Calculated properties

Task: estimate the r2SCAN+D3(BJ) result for PdNb2S4Se2 (C2/m) (+1% axial strain in the [010] direction).
Answer: maximum first-shell Nb–neighbour separation r_max 2.627 Å and average lateral strain -0.187 %

Q: What does PBEsol give for half-Heusler ZrPtPb?
A: The elastic stiffness coefficient c44 is 63.02 GPa, the Poisson's ratio (Voigt–Reuss–Hill average) is 0.313, the longitudinal wave velocity of the polycrystalline aggregate is 4.149 km s⁻¹, the transverse elastic wave velocity in the polycrystal is 2.163 km s⁻¹ and the θ_D from elastic constants is 256.8 K.

Q: What does HSE06 give for ordered Cd0.125Zn0.875O (P3m1)?
A: The theoretical band gap is 1.69 eV.

Q: What does PBEsol give for MgZnGeSiP4 (I-4)?
A: The formation energy is -0.29 eV/atom.

Q: What does r2SCAN give for In4Ga3N7 (R3m)?
A: The effective mass of electrons is 0.05 m_0.

Task: estimate the GW (G₀W₀@HSE06) result for AlBN2 (Pc) (+0.5% uniaxial strain along [001]).
Answer: theoretical band gap 4.42 eV

Task: estimate the PBEsol result for WTiAl10 (P312).
Answer: bulk resistivity at room temperature 53.4 micro-ohm cm

Q: What does PBEsol give for LaYAgZn (F-43m)?
A: The elastic stiffness coefficient c44 is 32.39 GPa, the Drude ħω_p (rms average over x, y and z) is 3.676 eV, the (ρλ)_avg over directions is 15.19 10⁻¹⁶ Ω m², the Poisson's ratio (Voigt–Reuss–Hill average) is 0.332, the longitudinal wave velocity of the polycrystalline aggregate is 3.698 km s⁻¹ and the transverse elastic wave velocity in the polycrystal is 1.855 km s⁻¹.

Q: What does HSE06+D3(BJ) give for TlGaSSe (R3m)?
A: The effective mass of electrons is 0.12 m_0.

Task: estimate the TM result for TiSi2C3 (P3m1) (-2% axial strain in the [0001] direction).
Answer: strain energy 5.624 meV/atom and tension-positive uniaxial stress -7.951 GPa

Q: What does PBEsol give for InGaSTe2 (Cc) (-1.5% (001) biaxial strain, out-of-plane dimension fixed) (remark: doubtful)?
A: The ε(0) is 13.8.

Task: estimate the HSE06 result for beta-WO3 (Pbcn) (P = 6 GPa) (remark: doubtful: two programs disagree under PBEsol).
Answer: theoretical band gap 2.92 eV
In experiments on WO3 (P21/c) at ambient pressure, the band gap is 2.7 eV.

Q: What does r2SCAN+D4 give for α-rhombohedral B ((0001) plane strained biaxially by +1.2%)?
A: The lowest zone-center optical phonon frequency (negative if imaginary) is 487.5 1/cm, the average high-frequency dielectric constant is 8.994, the n_∞ (orientational average) is 2.999 and the signed birefringence (n_ε − n_ω) is -0.434.
As measured, unstrained B (beta-rhombohedral, R-3m) has an electronic permittivity of 8.4 (polycrystal, short-wavelength side of the 21 um absorption band). As measured, unstrained B (phase not stated) has a refractive index of 3.2 (at 1000 nm).

Task: estimate the PBEsol result for Ga5P2As3 (Cm) (at 6 GPa) (remark: without LO-TO splitting).
Answer: highest phonon wavenumber at q = 0 (without LO–TO splitting) 392 1/cm

Q: What does WC give for VNbWC3 (I4mm) (+1.5% uniaxial strain along [100], other dimensions held)?
A: The electronic density of states near the Fermi level (within about 0.2 eV) is 0.485 states/eV per atom.

Task: estimate the r2SCAN result for GaAl3As3P (R3m).
Answer: formation energy -0.61 eV/atom

Q: What does LDA give for TiTaGaC (P-3m1) (+3% biaxial strain in the (0001) plane)?
A: The cell volume per atom is 13.9 Å3/atom.

Task: estimate the HSE06 result for La3YPSbBi2 (Pm).
Answer: cell volume per atom 32.4 Å3/atom

Q: What does MACE-MPA-0 (machine-learned potential) give for La4Ni3O8 (I4/mmm) (remark: without LO-TO splitting)?
A: The highest phonon wavenumber at q = 0 (without LO–TO splitting) is 397 1/cm.

Task: estimate the r2SCAN result for CsRbHfCl4Br2 (I-4m2).
Answer: cell volume per atom 32.5 Å3/atom

Task: estimate the r2SCAN result for Hf2Ru (P-3m1).
Answer: electronic density of states near the Fermi level (within about 0.2 eV) 1.171 states/eV per atom

Task: estimate the LDA result for Ge3N4 (P31c) ((11-20) plane strained biaxially by +2.4%).
Answer: cell volume per atom 12.4 Å3/atom

Task: estimate the r2SCAN result for Ga2Al3N3P2 (R3m) (P = 5 GPa).
Answer: a-axis length 3.355 Å, lattice parameter c 42.21 Å, density 3.927 g/cm^3, mean nearest-neighbour distance 1.983 Å, minimum first-shell distance around P 2.207 Å and maximum first-shell P–neighbour separation r_max 2.318 Å

Q: What does r2SCAN give for rutile VO2 (P4_2/mnm)?
A: The cell volume per atom is 9.7 Å3/atom.
Experiment gives it a volume of 9.77 Å³/atom (diffraction).